PET-OMat (a learned potential that was trained on PBE), at its own relaxed structure and not DFT's predicts that Pd2HfIn in Fm-3m has a volume per atom of 17.9 Å³ per atom.
Experimentally, PbMoO4 (I41/a) has a volume of 14.90 Å³/atom (diffraction). BLYP gives wulfenite (lead molybdenum oxide) a volume per atom of 16.2 Å³ per atom.
r²SCAN+D3 predicts that CaFe4Sb12 in Im-3 has a volume per atom of 22.4 Å³ per atom.
vdW-DF3-opt2 gives 1T-TiSe2 in P-3m1 (remark: the same as without the splitting, since it is a metal in vdW-DF3-opt2) a highest Γ-point phonon frequency including LO-TO splitting of 298 cm-1.
Measurements on YPO4 (I41/amd) find a highest zone-centre phonon of 1058 cm⁻¹ (Raman). vdW-DF3-opt2 predicts that xenotime yttrium(III) phosphate (remark: without LO-TO splitting) has a highest optical phonon frequency at Γ of 1025 cm-1.
RPBE predicts that kalininite (zinc thiochromite) has a stiffness matrix element C33 of 121 GPa, a stiffness matrix element C44 of 44.5 GPa and a stiffness matrix element C66 of 44.5 GPa.
r²SCAN0 gives NaCrSi2O6 pyroxene a stiffness matrix element C33 of 324 GPa, a stiffness matrix element C44 of 80.8 GPa and a stiffness matrix element C66 of 110 GPa.
In experiments on Sr3Ga3TaSi2O14 (P321), a = 8.293, c = 5.077 Å (single crystal, single-crystal X-ray diffraction). HSE06+D3 predicts that langasite-type strontium tantalum gallium silicate has a unit-cell edge length a of 8.235 Å and a lattice constant c of 5.047 Å.
When VN (Fm-3m) is measured, the formation enthalpy is -217.2 kJ/mol (298 K). BEEF-vdW gives cubic vanadium(III) nitride a heat of formation of -0.89 eV per atom.
As measured, BaYb2CuO5 (Pnma) has a volume of 13.28 Å³/atom (diffraction). r²SCAN+D3 predicts that BaYb2CuO5 in Pnma has a volume per atom of 13.1 Å³ per atom.
Experimentally, Sr3Ti2O7 (I4/mmm) has a band gap of 3.2 eV (layered perovskite). LAK gives Ruddlesden–Popper Sr3Ti2O7 in I4/mmm a theoretical band gap Eg of 2.45 eV.
Measurements on Ti3SiC2 (P63/mmc) find a bulk modulus of 206 GPa (diamond-anvil cell XRD). LAK predicts that titanium carbosilicide MAX phase has a bulk elastic modulus of 196 GPa.